r²SCAN+D3(BJ) run on CuO2 [Cmcm, no. 63], external pressure of 10 GPa finished: mean atomic volume = 8.6 Å^3/atom; vs experiment: CuO2 (Fmmm) at ambient pressure: volume = 18.93 Å³/atom (diffraction)
GGA-PBEsol run on Cs2O6IBr [Cm, no. 8], (001)-plane biaxial strain: -3%, cell clamped out of plane finished: static dielectric constant = 6.6
GGA-PBE run on MoSiC2 [P63mc] finished: mean atomic volume = 11.8 Å^3/atom
GGA-PBEsol run on MgZnSe2 [P3m1, no. 156], uniaxial strain ∥ [0001]: +0.75% finished: lowest zone-centre optic mode frequency (negative when imaginary) = 49.96 1/cm, mean electronic dielectric constant ε∞ = 5.983
EAM (force field) run on Pt3CoAl4 [R3, no. 146] finished: elastic constant C11 = 158.2 GPa, elastic constant C12 = 153.8 GPa, elastic constant C13 = 125.4 GPa, elastic constant C33 = 172.9 GPa, elastic constant C44 = 2.52 GPa
GGA-PBEsol run on PtCo2Ni [P3m1], -0.8% uniaxial strain along [1-100] finished: mean atomic volume = 11.8 Å^3/atom
GGA-PBE run on Sr2RuNbO6 [I4/m, no. 87], (001)-plane biaxial strain: +1.6%, cell clamped out of plane finished: net magnetization = 0.10 μ_B/atom
r²SCAN+D3(BJ) run on WMoS3Se [Cm, no. 8], under biaxial strain of -0.75% in the (100) plane finished: calculated energy gap = 1.03 eV
PBE+U run on LiCdCoF6 [C2/c, no. 15] finished: mean atomic volume = 12.5 Å^3/atom
PBE+D3(BJ) run on CuInSSe [P3m1, no. 156] finished: theoretical density = 5.247 g/cm3, mean nearest-neighbour (NN) spacing = 2.393 Å, cell parameter a = 4.009 Å, lattice parameter c = 6.580 Å, ⟨dNN⟩ (Cu site, 3-fold coordination) = 2.365 Å
GGA-PBEsol run on NaMg4Sc [F-43m, no. 216], uniaxial strain ∥ [111]: +2.4% finished: mean atomic volume = 25.1 Å^3/atom
PET-OMat-S (machine-learned potential) run on Mo3Sb7 [Im-3m, no. 229] finished: mean atomic volume = 22.6 Å^3/atom
r²SCAN run on Cs2RbMnF6 [I4/mmm, no. 139] finished: net magnetization = 0.40 μ_B/atom
B3LYP run on CdHgSSe [P3m1, no. 156], under biaxial strain of -1% in the (0001) plane finished: calculated lowest direct bandgap = 1.010 eV
GGA-PBE run on Cu [Fm-3m] finished: mean atomic volume = 12.0 Å^3/atom; vs experiment: volume = 11.58 Å³/atom (diffraction)
GGA-PBE run on Ca3WO6 [P21/c], +0.8% biaxial strain in the (001) plane finished: cell parameter a = 5.627 Å, cell parameter along the b axis = 5.912 Å, lattice parameter c = 9.779 Å, theoretical density = 4.968 g/cm3, mean nearest-neighbour (NN) spacing = 2.063 Å, shortest O–neighbor distance in the first coordination shell = 1.940 Å; vs experiment: Ca3WO6 (P21/c): a = 5.546, b = 5.809 Å (powder X-ray diffraction, on the paper's own axes)